Computed values

Formula & Space group & Case & measured & Method & Remark & Calculated band gap [eV] \\
\hline
rhombohedral CdGaSbTe & R3m & +0.75% equibiaxial strain in (0001) & - & DFT-HSE06 & - & 0.53 \\
AuSn2 & R-3m & +2.25% shear strain between [11-20] and [0001] & unstrained AuSn2 (Pbca): band gap = 0 eV (a metal, no gap) & HISS & doubtful: it relaxed to a cell whose proportions differ from the given one's by over 8% & 0.00 \\
Mg3ZnO4 & Cmmm & - & - & DFT-HSE06 & - & 5.28 \\
Ti2ZrNi4Sb4 & I-42m & - & - & DFT-PBEsol & - & 0.69 \\
orthorhombic SnZn$_4$Se$_5$ & Imm2 & - & - & DFT-HSE06 & - & 1.50 \\
rhombohedral CsNaLiLaI$_6$ & R3 & - & - & DFT-HSE06 & - & 4.39 \\
orthorhombic NbPS & Immm & - & band gap = 0 eV (a metal, no gap) & HISS & - & 0.00 \\
orthorhombic CdZrO$_3$ & Pnma & - & - & WC & - & 2.52 \\
cotunnite HfO$_2$ & - & -1.2% equibiaxial strain in (001) & unstrained HfO2 (amorphous): band gap = 5.7 eV (electron energy loss spectroscopy) & DFT-HSE06 & - & 4.98 \\
HfZr2S2Se4 & P3m1 & -0.75% biaxial strain in the (0001) plane & - & HSE06+D3(BJ) & - & 0.66 \\
InGa6P4Sb3 & Cm & - & - & B1WC & - & 0.76 \\
hexagonal ZrCuSn & P$\bar{6}$m2 & keeping the ZrCuGa lattice & - & DFT-PBEsol & - & 0.00 \\
monoclinic LiO & C2/m & - & LiO (P63/mmc): optical gap = 3.0 eV (powder, 295 K, UV/Vis diffuse reflectance) & QSGW & - & 7.97 \\
orthorhombic MgCuZn$_2$O$_4$ & Pmm2 & - & - & DFT-HSE06 & - & 2.70 \\
WMo2 & P-1 & +3% biaxial strain in the (010) plane & - & DFT (LDA) & - & 0.00 \\
cubic ZrAu$_2$Zn & Fm$\bar{3}$m & - & - & SOGGA & - & 0.00 \\
rhombohedral CaGa$_2$P$_2$O$_7$ & R32 & keeping the CaGa$_2$As$_2$O$_7$ lattice & - & DFT-HSE06 & - & 4.50 \\
HfSe2Cl2 & P-1 & - & - & HSE06+D3(BJ) & - & 2.28 \\
ZnAl2Se4 & I-42m & - & ZnAl2Se4 (I-4): band gap = 3.52 eV (13 K, optical energy gap) & DD-r2SCANH & - & 3.55 \\
orthorhombic Rb$_2$Pt$_3$Te$_4$ & Fmmm & - & - & SCAN & - & 0.93 \\
Zn8S6TeSe & Pm & - & - & r2SCAN+D3(BJ)-ATM & - & 2.34 \\
cubic Ca$_3$SiO & Pm$\bar{3}$m & - & Ca3SiO (Pnma): band gap = 0.87 eV (powder, diffuse reflectance) & SCAN0 & - & 1.16 \\
Zn3HgS3Te & Pmm2 & - & - & MN15-L & - & 0.52 \\
tetragonal Ag$_2$AuTlTiS$_4$ & P$\bar{4}$2m & - & - & evGW@r2SCAN & - & 2.59 \\